First-principles data

monoclinic BiSb3Te6 (Pm) was studied in rVV10 (remark: doubtful: the gap is so narrow that the bands may be crossed or inverted), where its calculated smallest direct gap equals 0.028 eV. When BiSb3Te6 (alloy, R-3m) is measured, the band gap is 0.17 eV (FTIR absorption edge).
Within M06-SX, orthorhombic ZnHgCd2Se3S (Pmm2) is found to have a calculated smallest direct gap of 1.288 eV.
Cs4OBrI (I4mm) was studied in DFT (PBEsol), where its calculated smallest direct gap equals 0.891 eV.
tetragonal AgLi3Br4 (I-42m) was studied in hybrid DFT (HSE06), where its calculated smallest direct gap equals 4.509 eV.
orthorhombic MgBa2As2 (Cmc2_1) was studied in hybrid DFT (HSE06), where its calculated smallest direct gap equals 1.539 eV.
SnHf2SiO8 (C2/m) was studied in mBJ, where its calculated smallest direct gap equals 3.746 eV.
trigonal AlSc2N3 (P-3m1) ((0001) biaxial strain, ε = -0.5%) was studied in GW (G₀W₀@HSE06), where its calculated smallest direct gap equals 3.350 eV.
cubic TiCu3LiTe4 (P-43m) ((111) biaxial strain, ε = +1.5%) was studied in HSEsol+SOC, where its calculated smallest direct gap equals 2.087 eV, its energy relative to the unstrained cell equals 2.040 meV/atom and its mean in-plane stress, positive in tension equals 0.887 GPa.